Relaxed structures from a DFT study of interstitial Cr in BeO (P63mc)

They can include metastable forms and reference structures, such as a clean host or a free molecule. Learned potentials proposed many of the starting structures, and made any amorphous part.

A periodic cell (Be52CrO52, charge +5, net moment 1 μB), relaxed in r2SCAN with forces of up to 0.26 eV/Å left:
105
Lattice="6.7271 6.991 0 -2.6908 9.3213 0 4.0363 2.3303 8.741" pbc="T T T"
Be 1.351 3.905 0.022
Be -0.004 6.219 0.012
Be 2.68 6.231 0.011
Be 1.344 8.558 0.018
Be 3.99 8.59 0.047
Be 2.686 10.884 0.025
Be 5.373 10.891 0.014
Be 1.339 13.197 0.021
Be 0.03 10.891 0.082
Be 4.04 13.167 0.062
Cr 6.69 6.972 0.815
O 1.345 3.886 1.672
O 4.044 3.907 1.702
O -0.01 6.235 1.657
O 2.699 6.229 1.66
O 1.324 8.563 1.685
O 4.027 8.567 1.681
O 0.013 10.888 1.749
O 2.679 10.889 1.732
O 5.392 10.873 1.662
O 4.025 13.191 1.722
O 5.421 6.272 1.76
O 6.74 8.485 1.805
O -1.415 8.612 1.816
Be 2.683 3.145 2.21
Be 3.934 5.417 2.227
Be 1.337 5.455 2.196
Be 0.065 7.723 2.218
Be 2.67 7.771 2.2
Be 1.356 10.093 2.193
Be 4.048 10.132 2.198
Be 6.733 10.191 2.216
Be 2.673 12.43 2.19
Be 5.416 12.409 2.209
Be 5.238 7.932 2.395
Be -1.223 10.188 2.414
Be 4.09 14.578 2.393
O 1.342 5.456 3.844
O -0.017 7.767 3.844
O 2.686 7.778 3.838
O 6.731 10.107 3.844
O 5.395 12.431 3.849
O 2.691 3.133 3.903
O 4.041 5.462 3.858
O 5.37 7.785 3.913
O 4.051 10.099 3.86
O 4.041 14.762 3.913
O 8.086 7.794 3.963
O 1.342 10.114 4.026
O 2.687 12.44 4.02
Be 2.75 10.851 4.24
Be 3.992 3.953 4.312
Be 1.309 3.934 4.375
Be 2.662 6.24 4.382
Be 5.382 6.234 4.429
Be 1.335 8.444 4.363
Be 3.998 8.546 4.422
Be 6.705 8.592 4.435
Be -0.042 10.934 4.377
Be 5.408 10.891 4.387
Be 4.14 13.224 4.411
Be 6.732 13.198 4.407
Be 5.402 15.526 4.442
Be 1.352 10.045 5.929
Be 2.73 12.455 5.945
O 5.401 6.238 6.041
O 2.668 6.253 6.022
O 1.326 8.52 6.018
O 4.025 8.532 6.035
O 6.694 8.573 6.047
O 5.413 10.89 6.024
O 8.064 10.903 6.034
O 4.061 13.207 6.04
O 4.038 3.922 6.143
O 9.404 8.551 6.143
O 2.706 10.871 6.148
O 6.721 13.214 6.057
O 5.366 15.507 6.053
Be 2.626 3.168 6.395
Be 4.025 5.65 6.518
Be 7.889 7.673 6.521
Be 4.206 10.018 6.515
Be 2.668 7.788 6.593
Be 5.371 7.781 6.6
Be 6.734 10.123 6.593
Be 5.403 12.431 6.602
Be 8.057 12.466 6.584
Be 4.027 14.741 6.61
Be 6.715 14.744 6.602
Be 9.355 8.433 7.834
Be 2.768 10.831 7.833
Be 4.1 4.01 7.86
O 4.036 5.503 8.156
O 8.032 7.739 8.158
O 2.67 7.798 8.234
O 5.38 7.779 8.233
O 4.078 10.091 8.152
O 6.75 10.116 8.236
O 9.485 10.067 8.215
O 8.073 12.433 8.24
O 6.711 5.41 8.255
O 5.362 12.438 8.257
O 6.733 14.78 8.256
O 8.076 17.171 8.336
O 2.602 12.377 8.357

A periodic cell (Be52CrO52, charge +4, net moment 2 μB), relaxed in r2SCAN with forces of up to 0.44 eV/Å left:
105
Lattice="6.7271 6.991 0 -2.6908 9.3213 0 4.0363 2.3303 8.741" pbc="T T T"
O 1.355 3.858 1.633
O 2.699 6.066 1.62
O -1.382 8.592 1.634
O 1.219 8.642 1.626
O 4.265 8.688 1.603
O 4.069 3.885 1.651
O 5.376 6.247 1.654
O 0.056 6.269 1.684
Cr 2.764 7.818 1.739
O 6.774 8.569 1.656
O 0.021 10.914 1.655
O 2.725 10.883 1.655
O 5.428 10.938 1.657
O 4.064 13.236 1.655
Be 1.283 5.298 2.089
Be -0.166 7.815 2.096
Be 2.717 3.126 2.183
Be 4.156 5.36 2.22
Be 5.543 7.751 2.226
Be -1.315 10.148 2.186
Be 6.738 10.099 2.184
Be 1.346 10.266 2.224
Be 4.1 10.261 2.224
Be 2.725 12.456 2.186
Be 5.375 12.46 2.195
Be 4.033 14.774 2.184
Be 1.299 6.978 3.456
O 2.619 7.735 3.738
O 2.698 3.153 3.836
O 4.092 5.435 3.837
O 1.351 5.513 3.825
O 0.058 7.758 3.825
O 5.401 7.786 3.838
O 8.097 7.787 3.84
O 4.049 10.112 3.836
O 1.359 10.166 3.84
O 2.711 12.448 3.831
O 5.363 12.432 3.849
O 4.068 14.782 3.833
O 6.745 10.127 3.852
Be 1.368 3.852 4.384
Be 4.073 3.87 4.389
Be 5.434 6.226 4.395
Be 4.131 8.606 4.39
Be 6.758 8.562 4.371
Be -0.004 10.933 4.387
Be 2.718 10.932 4.396
Be 5.384 10.883 4.378
Be 4.015 13.233 4.387
Be 5.337 15.595 4.401
Be 2.87 6.116 4.488
Be 1.326 8.769 4.495
Be 6.547 13.135 4.529
O 4.06 3.908 6.017
O 2.723 6.236 6.024
O 5.407 6.236 6.02
O 1.366 8.582 6.031
O 4.043 8.56 5.989
O 6.746 8.579 6.039
O 9.438 8.575 6.014
O 2.71 10.903 6.022
O 5.403 10.892 6.046
O 8.084 10.908 6.028
O 4.055 13.232 6.021
O 5.411 15.559 6.008
O 6.729 13.226 6.052
Be 6.746 10.124 6.37
Be 2.741 3.122 6.542
Be 5.387 7.773 6.534
Be 8.115 7.785 6.543
Be 4.027 10.116 6.538
Be 4.084 5.441 6.58
Be 2.714 7.798 6.57
Be 1.364 10.153 6.582
Be 2.714 12.46 6.559
Be 5.367 12.463 6.582
Be 8.094 12.471 6.564
Be 4.06 14.779 6.56
Be 6.736 14.798 6.587
O 4.056 5.455 8.208
O 6.753 5.464 8.202
O 2.722 7.807 8.206
O 5.389 7.782 8.19
O 8.102 7.779 8.188
O 4.039 10.12 8.193
O 9.463 10.119 8.184
O 2.72 12.457 8.204
O 5.399 12.465 8.206
O 8.11 12.48 8.188
O 6.756 14.781 8.211
O 8.082 17.118 8.207
O 6.766 10.132 8.492
Be 6.752 8.448 8.604
Be 5.3 10.959 8.616
Be 8.23 10.976 8.606
Be 4.084 3.907 8.73
Be 5.4 6.198 8.702
Be 4.051 8.572 8.687
Be 9.441 8.565 8.721
Be 2.669 10.92 8.705
Be 4.045 13.249 8.734
Be 6.755 13.244 8.729
Be 9.464 13.257 8.731
Be 5.413 15.538 8.732
Be 8.093 15.567 8.737

A periodic cell (Be52CrO52, charge -1, net moment 3 μB), relaxed in r2SCAN with forces of up to 0.26 eV/Å left:
105
Lattice="6.7271 6.991 0 -2.6908 9.3213 0 4.0363 2.3303 8.741" pbc="T T T"
Be 1.077 8.829 0.088
Be -0.359 10.351 0.583
O 1.353 3.891 1.628
O 4.027 3.852 1.627
O 0.002 6.229 1.646
O 2.706 6.191 1.637
O 5.38 6.212 1.633
O 4.03 8.548 1.627
O 2.711 10.862 1.637
O 4.04 13.203 1.634
O 1.35 8.531 1.688
O -1.357 8.568 1.654
O 6.695 8.552 1.665
O 5.41 10.893 1.657
O -0.144 10.871 1.977
Be 2.694 7.758 2.138
Be 2.669 3.127 2.214
Be 1.36 5.44 2.154
Be 4.037 5.418 2.152
Be 0.006 7.774 2.184
Be 5.349 7.774 2.161
Be 1.335 10.101 2.178
Be 4.05 10.091 2.166
Be 6.742 10.109 2.179
Be 2.684 12.412 2.156
Be 5.388 12.441 2.183
Be 4.022 14.755 2.162
Be 1.216 0.762 2.363
O 1.367 5.436 3.793
O 4.044 5.436 3.799
O 0.007 7.779 3.815
O 2.699 7.767 3.811
O 5.367 7.788 3.804
O 4.04 10.104 3.807
O 6.749 10.094 3.816
O 2.676 12.425 3.795
O 5.382 12.443 3.838
O 4.031 14.78 3.792
O 2.692 3.135 3.862
O 8.023 7.747 3.925
O 1.362 10.1 3.852
Be 2.708 6.222 4.338
Be 5.364 6.24 4.322
Be 5.392 10.862 4.328
Be 6.766 13.215 4.316
Be 1.353 3.894 4.373
Be 4.032 3.896 4.362
Be 6.702 8.549 4.4
Be 1.363 8.55 4.354
Be 4.029 8.556 4.35
Be 0.004 10.882 4.366
Be 2.697 10.886 4.352
Be 4.001 13.23 4.359
Be 5.385 15.514 4.368
O 5.331 6.307 5.944
O 5.437 10.785 5.934
O 6.893 13.213 5.917
O 3.808 13.371 5.916
O 3.982 3.906 6.002
O 2.745 6.239 5.984
O 6.742 8.507 6.012
O 9.433 8.546 6.015
O 1.37 8.553 6.001
O 4.034 8.582 5.991
O 2.699 10.904 5.999
O 8.087 10.88 6.009
O 5.422 15.524 5.974
Be 6.669 5.595 6.431
Be 4.062 5.46 6.529
Be 2.718 7.788 6.536
Be 1.359 10.096 6.534
Be 4.06 10.133 6.536
Be 5.854 12.186 6.492
Be 2.624 12.459 6.505
Be 6.756 14.729 6.525
Be 2.683 3.105 6.556
Be 8.102 7.747 6.554
Be 5.367 7.811 6.551
Be 6.782 10.022 6.607
Be 8.197 12.431 6.559
Cr 4.619 13.173 7.794
O 6.717 5.713 8.037
O 6.093 12.042 7.999
O 4.102 5.45 8.186
O 8.153 7.726 8.193
O 2.73 7.781 8.192
O 5.366 7.804 8.193
O 6.906 9.91 8.161
O 4.016 10.08 8.169
O 9.428 10.087 8.197
O 2.5 12.381 8.207
O 8.306 12.439 8.199
O 6.79 14.721 8.175
O 8.075 17.051 8.187
Be 3.972 3.907 8.73
Be 5.415 6.251 8.702
Be 6.775 8.502 8.713
Be 9.431 8.54 8.715
Be 4.065 8.574 8.724
Be 2.665 10.835 8.688
Be 8.066 10.838 8.694
Be 6.911 13.149 8.73
Be 9.526 13.233 8.739
Be 5.396 15.514 8.702
Be 8.098 15.518 8.716

A periodic cell (Be52CrO52, charge -1, net moment 1 μB), relaxed in r2SCAN with forces of up to 0.41 eV/Å left:
105
Lattice="6.7271 6.991 0 -2.6908 9.3213 0 4.0363 2.3303 8.741" pbc="T T T"
Be 1.103 8.817 0.097
Be -0.339 10.338 0.65
O 4.027 3.85 1.63
O 1.353 3.892 1.629
O 0.003 6.231 1.643
O 2.708 6.189 1.639
O 5.384 6.213 1.629
O 4.035 8.545 1.627
O -1.345 8.584 1.645
O 2.719 10.863 1.636
O 4.042 13.208 1.628
O 1.361 8.521 1.695
O 6.697 8.553 1.664
O 5.411 10.893 1.653
O -0.155 10.882 2.02
Be 2.701 7.752 2.144
Be 2.67 3.135 2.224
Be 1.361 5.441 2.154
Be 4.04 5.417 2.151
Be 0.012 7.775 2.185
Be 5.352 7.775 2.162
Be 1.339 10.105 2.164
Be 4.053 10.09 2.163
Be 6.744 10.111 2.178
Be 2.686 12.413 2.154
Be 5.39 12.44 2.176
Be 4.027 14.761 2.155
Be 1.204 0.77 2.382
O 1.365 5.439 3.794
O 4.046 5.439 3.799
O 0.005 7.782 3.813
O 2.702 7.765 3.814
O 5.369 7.788 3.807
O 4.042 10.1 3.803
O 6.752 10.094 3.814
O 2.678 12.428 3.792
O 5.383 12.443 3.828
O 4.034 14.783 3.782
O 2.693 3.145 3.871
O 8.016 7.747 3.938
O 1.366 10.101 3.85
Be 2.708 6.221 4.342
Be 5.367 6.239 4.326
Be 2.7 10.884 4.345
Be 5.393 10.858 4.318
Be 4.006 13.234 4.345
Be 6.763 13.219 4.311
Be 1.352 3.898 4.377
Be 4.035 3.901 4.362
Be 1.365 8.553 4.351
Be 4.03 8.554 4.352
Be 6.7 8.552 4.408
Be 0.004 10.885 4.362
Be 5.383 15.516 4.373
O 5.336 6.3 5.948
O 5.432 10.783 5.92
O 6.866 13.22 5.912
O 3.837 13.371 5.9
O 3.993 3.907 6.002
O 2.734 6.236 5.988
O 6.739 8.515 6.019
O 9.434 8.55 6.014
O 1.369 8.554 5.999
O 4.034 8.577 5.992
O 2.702 10.901 5.993
O 8.084 10.881 6.013
O 5.421 15.529 5.978
Be 6.682 5.574 6.444
Be 4.058 5.461 6.529
Be 2.716 7.786 6.535
Be 1.358 10.1 6.53
Be 4.062 10.132 6.534
Be 5.799 12.204 6.461
Be 2.646 12.457 6.482
Be 6.753 14.738 6.521
Be 2.688 3.109 6.554
Be 5.369 7.806 6.551
Be 8.1 7.751 6.556
Be 6.776 10.034 6.61
Be 8.174 12.43 6.562
Cr 4.567 13.112 7.827
O 6.708 5.683 8.043
O 6.07 12.055 7.964
O 4.096 5.45 8.187
O 8.149 7.721 8.194
O 2.728 7.781 8.19
O 5.37 7.799 8.193
O 6.896 9.919 8.172
O 4.021 10.079 8.17
O 9.437 10.088 8.197
O 2.538 12.401 8.2
O 8.292 12.438 8.205
O 6.786 14.719 8.166
O 8.081 17.058 8.184
Be 3.987 3.909 8.725
Be 5.414 6.247 8.701
Be 6.777 8.5 8.715
Be 9.43 8.538 8.712
Be 4.066 8.571 8.722
Be 2.676 10.84 8.678
Be 8.071 10.839 8.697
Be 6.89 13.156 8.729
Be 9.52 13.23 8.737
Be 5.385 15.487 8.702
Be 8.097 15.518 8.711

A periodic cell (Be52CrO52, charge -1, net moment 5 μB), relaxed in r2SCAN with forces of up to 0.30 eV/Å left:
105
Lattice="6.7271 6.991 0 -2.6908 9.3213 0 4.0363 2.3303 8.741" pbc="T T T"
Be 5.477 10.905 0.001
Be 0.996 8.857 0.119
Be -0.332 10.261 0.539
O 1.335 3.904 1.635
O 4.027 3.857 1.633
O -0.007 6.226 1.647
O 2.705 6.182 1.638
O 5.374 6.209 1.64
O 4.03 8.541 1.626
O 2.703 10.854 1.628
O 4.031 13.197 1.639
O -1.39 8.543 1.699
O 1.366 8.493 1.71
O 6.682 8.555 1.664
O 5.398 10.89 1.657
O -0.168 10.902 1.915
Be 2.697 7.746 2.143
Be 1.304 10.085 2.128
Be 2.656 3.133 2.205
Be 1.351 5.447 2.159
Be 4.034 5.419 2.158
Be -0.001 7.773 2.189
Be 5.349 7.771 2.161
Be 4.039 10.082 2.163
Be 6.733 10.107 2.178
Be 2.68 12.405 2.156
Be 5.381 12.438 2.18
Be 4.01 14.746 2.178
Be 1.216 0.765 2.337
O 1.357 5.438 3.803
O 4.037 5.434 3.804
O 0.002 7.772 3.827
O 2.7 7.76 3.819
O 5.367 7.782 3.806
O 1.35 10.101 3.834
O 4.031 10.096 3.803
O 6.745 10.09 3.815
O 2.675 12.422 3.798
O 5.378 12.433 3.837
O 4.02 14.769 3.813
O 2.689 3.134 3.857
O 8.03 7.751 3.909
Be 2.703 6.22 4.341
Be 5.357 6.234 4.322
Be 4.026 8.547 4.346
Be 1.361 8.554 4.343
Be 5.383 10.848 4.311
Be 2.686 10.882 4.347
Be 6.752 13.214 4.317
Be 1.351 3.892 4.367
Be 4.032 3.892 4.361
Be 6.705 8.541 4.388
Be 0.004 10.881 4.36
Be 4.004 13.218 4.365
Be 5.382 15.519 4.359
O 5.326 6.298 5.947
O 5.43 10.754 5.922
O 6.853 13.204 5.934
O 3.863 13.338 5.936
O 3.997 3.909 6.002
O 2.735 6.236 5.988
O 6.744 8.493 6.005
O 1.371 8.557 5.999
O 4.031 8.566 5.984
O 9.439 8.552 6.014
O 2.705 10.906 5.998
O 8.081 10.881 6.008
O 5.42 15.539 5.973
Be 6.663 5.615 6.418
Be 4.056 5.458 6.537
Be 2.714 7.787 6.538
Be 1.371 10.107 6.545
Be 4.049 10.106 6.529
Be 5.919 12.079 6.477
Be 2.646 12.468 6.532
Be 6.765 14.754 6.523
Be 2.695 3.109 6.558
Be 5.363 7.808 6.552
Be 8.113 7.754 6.556
Be 6.796 9.983 6.609
Be 8.203 12.431 6.564
Cr 4.778 13.391 7.779
O 6.068 12.02 7.978
O 6.695 5.766 8.069
O 6.929 9.901 8.149
O 4.025 10.057 8.14
O 4.089 5.465 8.189
O 8.17 7.74 8.193
O 2.727 7.78 8.191
O 5.362 7.815 8.191
O 9.439 10.094 8.194
O 2.508 12.423 8.203
O 8.293 12.436 8.197
O 6.805 14.738 8.172
O 8.098 17.071 8.195
Be 3.977 3.918 8.736
Be 5.385 6.276 8.719
Be 6.776 8.508 8.717
Be 9.451 8.55 8.721
Be 4.062 8.577 8.722
Be 8.071 10.827 8.696
Be 2.722 10.858 8.719
Be 6.915 13.131 8.736
Be 8.11 15.536 8.722
Be 5.405 15.556 8.724

A periodic cell (Be52CrO52, charge -2, net moment 2 μB), relaxed in r2SCAN with forces of up to 0.64 eV/Å left:
105
Lattice="6.7271 6.991 0 -2.6908 9.3213 0 4.0363 2.3303 8.741" pbc="T T T"
Be -0.018 1.564 0.018
Be 1.326 3.916 0.003
Be 2.686 6.198 0.048
Be 5.37 10.861 0.018
Be -0.029 6.193 0.057
O 1.339 7.954 1.323
Cr 1.347 9.891 1.417
O -0.262 11.1 1.402
O 2.954 11.095 1.401
O 1.311 3.903 1.639
O 4.05 3.863 1.618
O -0.06 6.069 1.625
O 2.722 6.057 1.621
O 5.377 6.215 1.629
O 4.032 8.539 1.615
O 6.678 8.541 1.648
O -1.375 8.578 1.608
O 5.375 10.831 1.647
O 4.045 13.272 1.632
Be 2.672 3.124 2.132
Be 4.022 5.421 2.146
Be 1.323 5.464 2.131
Be -1.263 10.132 2.147
Be 2.702 12.438 2.132
Be 5.374 12.41 2.143
Be 5.351 7.768 2.152
Be 3.928 10.103 2.156
Be 6.708 10.098 2.153
Be 4.052 14.787 2.151
Be 0.107 8.197 2.274
Be 2.559 8.174 2.281
Be 1.315 9.923 3.15
O 2.674 3.109 3.826
O 1.334 5.442 3.823
O 4.04 5.418 3.818
O 5.351 7.77 3.817
O 8.054 7.803 3.849
O 6.715 10.099 3.822
O 2.692 12.43 3.825
O 5.355 12.421 3.824
O 4.033 14.785 3.818
O 2.68 7.742 3.898
O -0.016 7.759 3.894
O 4.024 10.108 3.859
Be 1.331 3.902 4.325
Be 4.027 3.877 4.34
Be 2.694 6.191 4.328
Be 5.362 6.22 4.335
Be 6.693 8.545 4.337
Be 5.374 10.876 4.338
Be 4.032 13.228 4.329
Be 6.706 13.194 4.315
Be 4.017 8.541 4.372
Be 5.371 15.562 4.36
Be 1.338 8.424 4.534
O 1.311 10.129 4.53
Be -0.103 10.945 4.498
Be 2.749 10.932 4.467
O 4.018 3.885 5.997
O 2.7 6.195 5.998
O 5.358 6.228 5.983
O 4.014 8.539 6.009
O 6.685 8.539 5.985
O 5.384 10.874 5.99
O 8.065 10.89 5.97
O 4.023 13.248 5.975
O 6.717 13.204 5.981
O 5.371 15.571 5.993
O 1.347 8.455 6.129
O 9.306 8.616 6.127
O 2.764 10.944 6.086
Be 4.029 5.436 6.541
Be 5.355 7.778 6.55
Be 1.332 10.117 6.478
Be 4.03 10.092 6.536
Be 6.739 10.092 6.49
Be 5.37 12.443 6.493
Be 8.072 12.427 6.499
Be 2.684 12.463 6.543
Be 4.022 14.805 6.501
Be 6.694 14.76 6.543
Be 2.661 3.147 6.586
Be 2.694 7.729 6.595
Be 8.02 7.79 6.586
O 6.704 5.515 8.112
O 3.97 10.051 8.119
O 6.777 10.06 8.087
O 2.642 12.447 8.144
O 8.092 12.415 8.117
O 5.361 12.504 8.081
O 6.703 14.819 8.137
O 4.034 5.442 8.19
O 2.666 7.74 8.213
O 5.361 7.782 8.18
O 8.062 7.769 8.202
O 9.406 10.126 8.212
O 8.061 17.111 8.174
Be 5.372 10.634 8.587
Be 3.928 13.304 8.606
Be 6.819 13.289 8.604
Be 9.409 8.554 8.722
Be 2.686 10.886 8.707
Be 8.043 10.878 8.724
Be 5.366 15.551 8.719
Be 8.064 15.566 8.725

A periodic cell (Be52CrO52, charge -2, net moment 4 μB), relaxed in r2SCAN with forces of up to 0.33 eV/Å left:
105
Lattice="6.7271 6.991 0 -2.6908 9.3213 0 4.0363 2.3303 8.741" pbc="T T T"
Be -0.023 1.561 0.024
Be -0.032 6.204 0.013
Be 2.683 6.195 0.046
Be 4.006 8.541 0.005
Be 5.372 10.867 0.002
O 1.334 8.064 1.363
Cr 1.359 10.012 1.532
O -0.279 11.116 1.462
O 2.959 11.125 1.477
O 1.275 3.933 1.621
O 4.049 3.866 1.612
O 2.702 6.043 1.608
O -0.07 6.16 1.634
O 5.368 6.224 1.618
O -1.358 8.576 1.594
O 4.019 8.568 1.634
O 5.392 10.861 1.636
O 4.066 13.303 1.606
O 6.666 8.542 1.651
Be 2.633 3.18 2.133
Be 4.016 5.43 2.141
Be 1.33 5.47 2.138
Be 5.359 12.417 2.149
Be 2.739 12.51 2.138
Be 4.047 14.816 2.138
Be 0.014 7.819 2.176
Be 5.337 7.774 2.157
Be -1.265 10.119 2.179
Be 3.968 10.125 2.179
Be 6.706 10.094 2.156
Be 2.543 8.231 2.367
Be 1.301 9.682 3.393
O 2.622 3.198 3.789
O 1.314 5.429 3.824
O 4.066 5.385 3.813
O 5.363 7.766 3.818
O 6.705 10.093 3.825
O 5.343 12.382 3.822
O 2.756 12.514 3.795
O 4.043 14.805 3.807
O -0.103 7.6 3.86
O 2.78 7.584 3.887
O 8.053 7.807 3.851
O 4.032 10.103 3.863
Be 1.307 3.912 4.333
Be 4.041 3.852 4.329
Be 2.728 6.102 4.339
Be 5.37 6.213 4.331
Be 6.69 8.536 4.343
Be 4.059 13.26 4.334
Be 5.398 15.554 4.345
Be 1.352 8.134 4.392
Be 4.014 8.518 4.372
Be 5.371 10.852 4.358
Be 6.671 13.114 4.358
Be 2.561 1.723 4.465
O 1.33 10.635 4.454
Be 2.798 11.028 4.452
O 4.026 3.867 5.997
O 2.692 6.174 6.011
O 5.359 6.216 5.987
O 1.344 8.486 5.988
O 4.016 8.533 6.007
O 6.675 8.534 5.993
O 5.4 10.868 6.009
O 8.058 10.891 5.983
O 4.046 13.249 5.993
O 6.715 13.188 6.013
O 5.374 15.563 5.989
O 9.26 8.621 6.119
O 2.825 10.951 6.094
Be 1.334 10.158 6.288
Be 4.031 5.42 6.541
Be 2.682 7.745 6.547
Be 5.351 7.769 6.543
Be 4.046 10.083 6.542
Be 6.744 10.082 6.51
Be 5.371 12.428 6.531
Be 8.068 12.416 6.527
Be 4.032 14.799 6.505
Be 6.708 14.776 6.513
Be 2.657 3.138 6.586
Be 8.014 7.782 6.579
Be 2.699 12.459 6.551
O 6.708 5.501 8.124
O 3.989 10.052 8.133
O 6.771 10.06 8.113
O 5.358 12.434 8.148
O 8.081 12.418 8.149
O 6.716 14.809 8.124
O 8.058 17.114 8.133
O 4.03 5.438 8.186
O 2.664 7.752 8.184
O 5.348 7.777 8.176
O 8.054 7.762 8.198
O 9.403 10.127 8.214
O 2.649 12.453 8.159
Be 5.38 10.692 8.598
Be 3.92 13.3 8.647
Be 6.821 13.292 8.647
Be 5.354 6.245 8.732
Be 9.413 8.547 8.695
Be 2.668 10.881 8.678
Be 5.371 15.551 8.715
Be 8.069 15.591 8.689

A periodic cell (Be52CrO52, charge -3, net moment 3 μB), relaxed in r2SCAN with forces of up to 0.34 eV/Å left:
105
Lattice="6.7271 6.991 0 -2.6908 9.3213 0 4.0363 2.3303 8.741" pbc="T T T"
Be 0.009 6.278 0.018
Be 1.344 8.587 0.016
Be 4.042 8.601 0.002
Be 2.712 10.929 0.028
Be 5.386 10.917 0.007
Be 4.048 13.282 0.028
Be 5.406 6.322 0.081
Be -1.446 8.748 0.124
Be 1.37 13.27 0.069
O 0.376 0.573 0.95
O 1.636 4.123 1.524
O 4.146 3.964 1.637
O 0.067 10.786 1.591
O 5.063 11.146 1.552
O 0.05 6.195 1.672
O 2.72 6.322 1.672
O 5.315 6.278 1.741
O 1.353 8.556 1.684
O 3.932 8.613 1.661
Be 6.799 8.715 1.714
O 2.641 10.914 1.667
O 4.008 13.319 1.67
O -1.203 8.32 1.827
Be 2.162 2.825 2.248
Be 4.029 5.438 2.181
Be 1.437 5.501 2.183
Be 2.679 7.822 2.203
Be -1.184 9.906 2.187
Be 1.366 10.117 2.19
Be 4.018 10.159 2.185
Cr 6.696 10.423 2.246
Be 2.665 12.488 2.167
Be 5.329 12.548 2.184
Be 4.024 14.826 2.226
Be 0.092 7.692 2.264
Be 5.204 7.858 2.338
Be 6.719 8.627 3.739
O 2.687 12.453 3.836
O 2.634 3.076 3.854
O 4.006 5.444 3.855
O 1.363 5.454 3.862
O 0.051 7.745 3.918
O 8.141 7.683 3.88
O 2.679 7.81 3.871
O 1.347 10.113 3.851
O 4.027 10.138 3.864
O 5.38 12.472 3.85
O 4.019 14.797 3.87
O 5.268 7.747 3.951
Be 3.989 3.886 4.306
O 6.682 10.155 4.253
Be 4.042 13.254 4.345
Be 2.69 6.249 4.379
Be 5.364 6.237 4.404
Be 1.352 8.572 4.413
Be 4.025 8.593 4.441
Be -0.025 10.864 4.408
Be 2.681 10.898 4.362
Be 6.746 13.204 4.405
Be 5.394 15.531 4.418
Be 1.327 3.89 4.458
Be 5.348 10.909 4.481
O 4.093 13.277 5.946
O 4.028 3.921 5.959
O 5.405 6.249 6.025
O 2.688 6.283 6.013
O 9.424 8.575 6.038
O 2.679 10.902 5.991
O 6.745 13.235 6.046
O 1.352 8.597 6.053
O 4.028 8.615 6.066
O 8.102 10.95 6.077
O 5.32 10.95 6.115
O 5.41 15.563 6.057
O 6.748 8.563 6.211
Be 2.744 12.486 6.409
Be 2.678 3.143 6.539
Be 4.049 5.499 6.49
Be 6.722 10.103 6.536
Be 2.705 7.829 6.586
Be 5.423 7.837 6.566
Be 8.055 7.822 6.603
Be 1.345 10.159 6.59
Be 4.008 10.166 6.636
Be 5.389 12.48 6.584
Be 8.09 12.472 6.585
Be 4.061 14.806 6.556
Be 6.741 14.799 6.59
O 2.868 12.544 7.92
O 4.057 5.534 8.066
O 9.378 10.158 8.131
O 6.782 5.491 8.18
O 2.7 7.849 8.202
O 5.373 7.842 8.21
O 6.723 10.168 8.233
O 5.434 12.484 8.211
O 8.077 12.479 8.203
O 6.763 14.803 8.22
O 8.072 17.158 8.223
O 8.106 7.825 8.261
O 4.023 10.168 8.26
Be 4.118 3.915 8.5
Be 5.423 6.277 8.714
Be 6.74 8.606 8.735
Be 4.078 13.259 8.678

A periodic cell (Be52CrO52, charge -4, net moment 2 μB), relaxed in r2SCAN with forces of up to 0.54 eV/Å left:
105
Lattice="6.7271 6.991 0 -2.6908 9.3213 0 4.0363 2.3303 8.741" pbc="T T T"
Be 1.395 3.878 0.023
Be 5.409 6.167 0.05
Be -1.327 8.529 0.012
Be 1.363 8.579 0.025
Be 0.037 10.877 0.039
Be 1.366 13.199 0.033
Be 4.013 13.167 0.035
Be 0.033 1.53 0.065
Be 5.455 10.843 0.128
Be 4.075 8.482 0.153
O 1.381 3.865 1.641
O -0.037 6.249 1.561
O 2.708 6.213 1.618
O -1.354 8.556 1.648
O 4.039 3.883 1.671
O 5.407 6.183 1.688
O 6.743 8.537 1.703
O 1.368 8.558 1.65
O 0.009 10.873 1.676
O 5.473 10.885 1.737
O 4.015 13.204 1.662
O 4.058 8.453 1.776
O 2.7 10.882 1.823
Be 1.33 5.453 2.076
Be 0.016 7.803 2.127
Be 2.707 3.108 2.227
Be 4.032 5.428 2.221
Be -1.33 10.107 2.228
Be 1.398 10.119 2.21
Be 4.03 10.094 2.176
Be 2.681 12.388 2.232
Be 5.368 12.421 2.155
Be 4.048 14.739 2.218
Be 2.697 7.729 2.271
Be 5.402 7.74 2.271
Be 6.773 10.111 2.289
O 1.218 5.502 3.585
O 0.001 7.857 3.716
O 5.296 12.401 3.735
O 2.724 3.079 3.832
O 4.075 5.419 3.828
O 4.042 10.085 3.849
O 5.402 7.734 3.869
O 2.677 7.772 3.865
O 8.089 7.781 3.852
O 1.35 10.094 3.864
O 6.717 10.092 3.876
O 2.675 12.444 3.888
O 4.064 14.754 3.853
Be 6.637 13.256 4.125
Be 3.968 3.916 4.445
Be 5.387 6.207 4.407
Be 1.371 8.527 4.352
Be 4.027 8.521 4.444
Be 0.018 10.873 4.402
Be 2.708 10.869 4.362
Be 5.39 10.857 4.351
Be 4.017 13.195 4.4
Be 5.398 15.559 4.399
Be 6.734 8.581 4.469
Be 1.517 4.095 4.588
Be 2.592 5.964 4.586
O 6.067 13.591 5.585
O 5.519 6.166 6.038
O 3.227 6.438 6.046
O 6.714 8.421 6.022
O 1.331 8.549 5.995
O 4.181 8.652 6
O 2.709 10.847 6.042
O 5.334 10.946 5.993
O 4.081 3.812 6.1
O 8.147 10.302 6.052
Be 7.195 12.942 6.131
O 3.903 13.193 6.068
O 5.37 15.662 6.057
O 6.839 17.747 6.053
Be 5.393 7.791 6.519
Be 4.083 10.079 6.531
Cr 8.634 12.096 6.541
Be 5.278 12.453 6.536
Be 6.678 14.852 6.535
Be 2.777 2.92 6.627
Be 4.234 5.439 6.613
Be 8.044 7.836 6.564
Be 1.416 10.027 6.564
Be 2.684 12.376 6.6
Be 4.1 14.769 6.564
Be 2.206 7.373 6.684
Be 6.801 10.68 6.672
Be 6.965 13.068 8.101
O 6.765 5.434 8.229
O 5.385 7.755 8.219
O 8.087 7.787 8.241
O 4.05 10.107 8.21
O 5.344 12.438 8.217
O 6.706 14.806 8.213
O 8.107 17.054 8.236
O 4.126 5.403 8.275
O 2.649 7.722 8.266
O 9.48 10.025 8.301
O 6.734 10.146 8.268
O 2.708 12.407 8.261
Be 4.012 8.538 8.663
Be 6.732 8.575 8.707
O 8.23 12.322 8.662
